First-principles data

We ran PBE on cubic SrTiO3 (space group #221) (biaxially strained by +3% in the (001) plane) and found that its theoretical lowest direct bandgap is 2.073 eV. Experiment gives unstrained SrTiO3 (cubic perovskite, Pm-3m) a smallest direct gap of 3.75 eV (Γ-Γ).

When BaBiO2Br (space group #107) is calculated with GLLB-SC, the theoretical lowest direct bandgap is 4.420 eV.

We ran PW91 on wurtzite CdS (at a pressure of 3 GPa) and found that its theoretical lowest direct bandgap is 1.188 eV. Measurements on CdS (P63mc) at ambient pressure find a band gap of 2.4 eV (bulk).

We ran LAK on ceria (CeO2) (space group #225) (+1.5% (111) biaxial strain, out-of-plane dimension fixed) and found that its theoretical lowest direct bandgap is 2.128 eV. Measurements on unstrained CeO2 (fluorite, Fm-3m) find a smallest direct gap of 3.37 eV (powder, diffuse reflectance).

When the scandium lead tantalum oxide ScPb2TaO6 (space group #38) (biaxially strained by +1.2% in the (010) plane) is calculated with PBE, the theoretical lowest direct bandgap is 2.985 eV.

We ran PBE0@PBE on Zr3GeO8 (space group #12) (at the lattice parameters of Sn3GeO8) and found that its theoretical lowest direct bandgap is 5.020 eV.

When the tin platinum sulfide SnPtS4 (space group #10) is calculated with r²SCAN, the theoretical lowest direct bandgap is 1.303 eV.

When the gallium scandium oxide GaSc3O6 (space group #146) (biaxially strained by -2% in the (0001) plane) is calculated with HSE06, the theoretical lowest direct bandgap is 6.378 eV.

We ran rVV10 on ordered Mo0.5W0.5Te2 (space group #187) and found that its theoretical lowest direct bandgap is 0.819 eV.

We ran HSE06 on Ge2Sc2Te5 (space group #164) and found that its theoretical lowest direct bandgap is 1.064 eV.

We ran HSE06 on Ag2CO3 (space group #12) (at the lattice parameters of Na2CO3) and found that its theoretical lowest direct bandgap is 2.499 eV.

When thortveitite-type Mg2As2O7 (space group C2/m) is calculated with r²SCAN, the theoretical lowest direct bandgap is 4.085 eV.

We ran HSEsol on the magnesium copper phosphide MgCuP (space group #62) and found that its theoretical lowest direct bandgap is 1.363 eV.

When a sheet of Bi2Te2Se is calculated with GLLB-SC, the theoretical lowest direct bandgap is 2.181 eV.

When ordered CdS0.5Se0.5 (space group #156) is calculated with PBE+D4, the theoretical lowest direct bandgap is 0.726 eV.

When MgCdSSe (space group P3m1) (+3.6% uniaxial strain along [11-20]) is calculated with PBE0@PBE, the theoretical lowest direct bandgap is 3.241 eV.